Computed values

Ti4CoNi3Si4 (Pm), -3% uniaxial strain parallel to [010]; DFT (r2SCAN); cell volume per atom: 13 A^3/atom
Mn2V2O7 (C2/c); hybrid DFT (HSE06); harmonic mean of the directional hole effective masses: 1.546 m₀; highest spin moment of any atom: 4.210 Bohr magnetons; vs experiment: Mn2V2O7 (alpha, triclinic, P-1): ordered moment = 5.19 μB (single crystal, for Mn, 4 K, single-crystal neutron diffraction refinement)
Sc3N (R-3c); mBEEF (remark: doubtful: it includes the strain energy of another functional's geometry); heat of formation: -0.9 eV per atom
SiGe (Pnnm), lattice parameters set to SiSn values; DFT-PBEsol; calculated band gap: 0.0 eV; vs experiment: Si0.5Ge0.5 (alloy, amorphous): optical gap = 1.45 eV (film, hydrogenated a-Si,Ge:H, about 50 at.% Ge, glow discharge, Tauc plot)
Li2RaTiSe4 (I-42m); hybrid DFT (HSE06); average electron effective mass: 4.23 m₀
Ru2PdNiSiGe3 (Pm); DFT-PBEsol; density of states N(E) averaged over approximately E_F ± 0.4 eV: 0.385 states/eV per atom
Al3Ni4 (I4/mmm); DFT (LDA); density of states N(E) averaged over approximately E_F ± 0.2 eV: 0.604 states/eV per atom
Ni6BBi2 (Fm-3m), +0.5% uniaxial strain parallel to [110]; DFT-PBEsol; density of states N(E) averaged over approximately E_F ± 0.2 eV: 0.889 states/eV per atom; total energy per atom referenced to zero strain: 0.035 meV/atom; uniaxial stress (tension positive): 0.230 GPa